{"compound": "HgSbP", "space_group": "P3m1", "method": "r2SCAN+D4", "E_f [eV atom⁻¹]": 0.13}
{"compound": "monoclinic Ag2CdSiSe2S2", "space_group": "C2, #5", "method": "r²SCAN", "volume per atom [A^3/atom]": 23.8}
{"compound": "orthorhombic TbTi4N6", "space_group": "Cmcm, #63", "method": "r²SCAN", "ρ [g/cm3]": 6.23, "E_hull (compound itself excluded from the hull) [meV/atom]": -34, "electronic density of states at the Fermi level N(EF) [per eV per atom]": 0.16}
{"compound": "LiScTeSe", "space_group": "P3m1", "method": "the study of doping limits (r2SCAN+rVV10, against HSE06's band edges)", "n-type Fermi-level pinning position below the conduction band edge [eV]": 0.234, "p-type doping limit above the VBM [eV]": -0.08}
{"compound": "orthorhombic TaVO5", "space_group": "Pnma, #62", "method": "HSE06", "HSE06 conduction-band complexity factor": 1, "HSE06 conduction-band effective mass in the light-mass direction [m_0]": 0.61, "maximum eigenvalue of the electron effective mass tensor at the HSE06 level [m_0]": 0.95, "minimum vertical separation between the two lowest conduction bands near the CBM (HSE06) [eV]": 0.07, "assured Fermi surface complexity factor for electrons from HSE06": 1, "assured electron DOS mass mde calculated with the HSE06 hybrid functional [m_0]": 0.72}
{"compound": "monoclinic ScTi2N3", "space_group": "C2/m, #12", "system": "element: Ti", "method": "r2SCAN, harmonic", "RMS displacement of Ti along one axis at 298 K (r2SCAN) [angstrom]": 0.059}
{"compound": "Ca5Ge3", "space_group": "I4/mcm", "measured": "volume = 27.69 Å³/atom (diffraction)", "method": "r²SCAN", "volume per atom [A^3/atom]": 27.4}
{"compound": "orthorhombic Mn3N4", "space_group": "Pnma, #62", "method": "r²SCAN", "maximum local magnetic moment [μB]": 2.59, "magnetic polarization J [T]": 0.00, "modulus of the electron spin polarization P(EF) [%]": 0.00, "FM stabilisation energy against the most favourable competing order [meV per magnetic atom]": -94}